{"formula": "CsF", "sg": "F-43m, cubic", "xc": "r2SCAN meta-GGA", "bulk elastic modulus [GPa]": 16, "lab value": "CsF (Fm-3m): bulk modulus = 25 GPa (295 K, average of room-temperature measurements in Landolt-Börnstein)"}
{"formula": "MoFeP", "sg": "Pnma, orthorhombic", "xc": "DFT (PBEsol)", "a-axis lattice constant [Å]": 5.842, "b [Å]": 3.638, "cell parameter along the c axis [Å]": 6.660, "calculated density [g/cm3]": 8.577, "mean nearest-neighbour distance [Å]": 2.273, "shortest P–X distance (X in the first shell) [Å]": 2.200}
{"formula": "TiTa₂NbCo₈", "sg": "R3m, rhombohedral", "case": "+1.6% uniaxial strain along [0001], other dimensions held", "xc": "MACE-MPA-0 (machine-learned potential)", "total energy per atom referenced to zero strain [meV per atom]": 3.233, "uniaxial stress (tension positive) [GPa]": 5.008}
{"formula": "defect chalcopyrite CdGa2Se4", "sg": "I-4", "case": "-1.5% biaxial strain in the (001) plane", "xc": "DFT (PBE)", "relative change in the (001) interplanar spacing [%]": 1.607}
{"formula": "ordered Cd₀.₅Zn₀.₅Se", "sg": "P3m1, trigonal", "xc": "PET-MAD-S 1.6 (machine-learned potential)", "cell volume per atom [Å³/atom]": 25.7}
{"formula": "Al2TaNbS8", "sg": "C2", "case": "+3% biaxial strain in the (001) plane", "xc": "MACE-MPA-0 (machine-learned potential)", "total energy per atom referenced to zero strain [meV per atom]": 4.699, "half-trace of the in-plane stress tensor (compression negative) [GPa]": 0.859}
{"formula": "MgSnO₂", "sg": "P4mm, tetragonal", "case": "at 2 GPa", "xc": "PBE+D3(BJ)", "effective mass of electrons [m_e]": 0.46}
{"formula": "18R-ZnS", "sg": "R3m", "case": "+1% uniaxial strain along [0001]", "xc": "Stillinger-Weber (force field)", "total energy per atom referenced to zero strain [meV per atom]": 0.379, "uniaxial stress (tension positive) [GPa]": 0.620}
{"formula": "cubic SrSnO₃", "case": "+1% uniaxial strain along [111]", "xc": "GW (G₀W₀@PBE)", "calculated band gap E_g [eV]": 2.25, "lab value": "unstrained SrSnO3 (Pnma): band gap = 4.16 eV"}
{"formula": "ordered BaCd₀.₅Hg₀.₅Se₂", "sg": "Pmn2₁, orthorhombic", "xc": "DFT (PBEsol)", "ΔH_f [eV atom⁻¹]": -1.21}
{"formula": "Ta₄GeC₃", "sg": "P-43m, cubic", "xc": "WC", "cell volume per atom [Å³/atom]": 16.0}
{"formula": "ordered Rb₀.₅K₀.₅NiF₃", "sg": "P4/mmm, tetragonal", "xc": "PBE+U", "cell volume per atom [Å³/atom]": 13.7}